Computed values

Formula	Symmetry	Functional	Remark	Result	experimental value
Ni<sub>2</sub>Co<sub>4</sub>Al<sub>3</sub>	P-3m1	r2SCAN	-	density 6.926 g/cm³; mean distance to the nearest neighbour 2.377 Å; lattice constant a 4.054 Å; lattice constant c 7.312 Å; mean distance from the Ni site to its 14 nearest neighbours 2.628 Å	-
ZrHfSnTe₆	P3m1	r2SCAN+rVV10	-	density 6.702 g/cm³; mean distance to the nearest neighbour 2.913 Å; lattice constant a 4.027 Å; lattice constant c 20.36 Å; mean distance from the Te site to its 3 nearest neighbours 2.913 Å	-
Nb	-	PBEsol	-	density 8.820 g/cm³; mean distance to the nearest neighbour 2.832 Å; lattice constant a 3.271 Å; mean distance from the Nb site to its 8 nearest neighbours 2.832 Å	density = 8.6 g/cm³ (bcc, 293 K), a = 3.3 Å (cubic)
cubic perovskite RbHgF<sub>3</sub>	-	r2SCAN	-	density 6.041 g/cm³; mean distance to the nearest neighbour 2.464 Å; lattice constant a 4.552 Å; mean distance from the Hg site to its 6 nearest neighbours 2.276 Å	a = 4.47 Å
Au2InSb	P-1	r2SCAN	-	density 11.82 g/cm³; mean distance to the nearest neighbour 2.804 Å; lattice constant a 7.248 Å; lattice constant b 7.303 Å; lattice constant c 7.768 Å	-
Co<sub>2</sub>Pd<sub>4</sub>Ni<sub>3</sub>	C2/m	PBEsol	-	density 10.67 g/cm³; mean distance to the nearest neighbour 2.497 Å; lattice constant a 13.45 Å; lattice constant b 2.632 Å; lattice constant c 7.060 Å; β of the conventional cell 116.3 °	-
Cu<sub>3</sub>Fe<sub>7</sub>Ni<sub>2</sub>Pd<sub>2</sub>	P4mm	PBEsol	-	density 9.210 g/cm³; mean distance to the nearest neighbour 2.510 Å; lattice constant a 2.556 Å; lattice constant c 25.16 Å; mean distance from the Cu site to its 12 nearest neighbours 2.541 Å	-
Cr<sub>5</sub>Fe<sub>3</sub>	Cmmm	PBEsol	doubtful	density 8.124 g/cm³; mean distance to the nearest neighbour 2.403 Å; mean distance from the Cr site to its 12 nearest neighbours 2.543 Å	-